Calculated properties

Calculations on IrTaCa in P4/nmm with BEEF-vdW yield a DOS near EF (about ±0.2 eV) of 0.669 states/eV per atom.
With PBEsol, we obtain for a substitutional rhodium impurity at the germanium site (Rh_{Ge}) (4-fold site) in cubic spinel trigermanium tetranitride (1 out of 12) a substitution energy E_sub of 3.70 eV.
With r2SCAN, we obtain for SnBa4P in P4/mmm a unit-cell edge length a of 5.683 Å and a c lattice constant of 8.035 Å.
Calculations on a 2D slab of CdCl2-type cadmium dibromide in R-3m (5-layer) with r2SCAN+D3(BJ) yield a VBM depth below vacuum of 7.56 eV.
Calculations on BiAgBa in P-6m2 with LDA (remark: doubtful: it includes the strain energy of another functional's geometry) yield a ΔEf of -0.63 eV/atom.
Calculations on a (001)-oriented surface of Ni4TaP2 in P42/mnm (5.2 Å thick layer) with r2SCAN+rVV10 yield a DOS near EF (about ±0.2 eV) of 0.844 states/eV per atom.
Calculations on a (010)-oriented surface of CaCs2ClI3 in Immm (15.1 Å thick layer) with HSE06 yield a VBM depth below vacuum of 6.14 eV.
Calculations on a substitutional phosphorus impurity at the tellurium site (P_{Te}) in WTaS2Te2 in P-6m2 (1 out of 8) with vdW-DF2 yield a DOS near EF (about ±0.4 eV) of 0.555 states/eV per atom.
Calculations on Al2Zn2Ca in P4/nmm with PET-OMat-S (machine-learned potential) yield a lowest zone-center optical phonon frequency (negative if imaginary) of 66.17 cm-1.
Calculations on RhCo4Ga5 in P4/mmm with PET-OMat-S (machine-learned potential) yield a bulk modulus B0 of 170 GPa.
Calculations on a (100)-oriented surface of In2Ag2Ba in P4/nmm (4.8 Å thick layer) with r2SCAN (remark: doubtful: the cells may differ in a second way, such as a distortion that only some of them made, so their differences needn't come from the stated change) yield a vacuum work function of 3.49 eV.
Calculations on a neutral vacancy on the oxygen sublattice (V_{O}) (site 2 of 3) in Bi2AgIrO8 in P2/m (24-atom supercell) with r2SCAN (remark: doubtful: the result may have an error that comes from the set-up or the analysis) yield a mean radial shift ⟨Δr⟩ of the defect's first neighbours (negative if inward) of 0.203 Å.
Calculations on a substitutional oxygen impurity at the fluorine site (O_{F}) (2-fold site) in AgPdF4 in C2/c (1 out of 16) with HSE06 yield a DOS near EF (about ±0.4 eV) of 0.226 states/eV per atom.
Calculations on a substitutional copper impurity at the silver site (Cu_{Ag}) in silver aluminium oxide in Pna21 (1 out of 8) with HSE06 yield a calculated largest gap near EF of 1.757 eV and a calculated electronic gap between occupied and empty levels of 1.757 eV. Experimentally, undoped AgAlO2 (Pna21) has a band gap of 2.95 eV (powder).
Calculations on a substitutional selenium impurity at the sulfur site (Se_{S}) in Bi2Rh3S2 in I213 (1 out of 8) with optB88-vdW yield a DOS near EF (about ±0.4 eV) of 0.502 states/eV per atom.
With PBEsol, we obtain for a (100)-oriented surface of RuYSb2 in P4/nmm (13.0 Å thick layer) a vacuum work function of 4.08 eV.
Calculations on a (10-10)-oriented film of CuRh3Ti2 (parent-cubic {211} orientation, thickness of about 7 Å, with replacement of the outermost copper by manganese) with PBEsol yield a DOS near EF (about ±0.2 eV) of 0.833 states/eV per atom, a spin polarisation in the vicinity of the Fermi level of -6.91 % and a maximum local spin moment of 3.969 μB.
Calculations on a neutral vacancy on the iridium sublattice (V_{Ir}) (site 3 of 3) in PtIr3Mo2W2 in Pmm2 (pure-element reservoirs, 32-atom supercell) with PBEsol yield an E_form of 3.81 eV.
With HSE06, we obtain for a (100)-oriented surface of Zn2MgS2Se in Imm2 (5.8 Å thick layer) a γ_surf of 0.48 J m⁻².
With r2SCAN, we obtain for a neutral vacancy on the iron sublattice (V_{Fe}) in FeNbB4 in P6/mmm (pure-element reservoirs, 24-atom supercell) an E_form of -0.68 eV.
With r2SCAN, we obtain for a (100)-oriented surface of AlPtCa in P4/nmm (6.3 Å thick layer) a calculated bandgap energy of 0.00 eV.
Calculations on a neutral vanadium-on-molybdenum antisite defect in MoVTa2C2 in P3m1 (24-atom supercell) with PBEsol yield a DOS near EF (about ±0.4 eV) of 0.428 states/eV per atom.
Calculations on a (110)-oriented surface of SnRh2 in Pnma (10.0 Å thick layer) with PBEsol yield a γ_surf of 1.87 J m⁻².
With r2SCAN, we obtain for a substitutional lead impurity at the germanium site (Pb_{Ge}) in ordered MoGe0.5Si1.5 in P4mm (1 out of 4) a DOS near EF (about ±0.4 eV) of 0.133 states/eV per atom.